{"formula": "B3 aluminium antimonide(110) slab", "case": "d_slab = 10.9 Å", "xc": "GGA-PBE", "electron affinity [eV]": 4.3, "expt.": "electron affinity = 3.6 eV ((110) face, photoelectric threshold minus the band gap)"}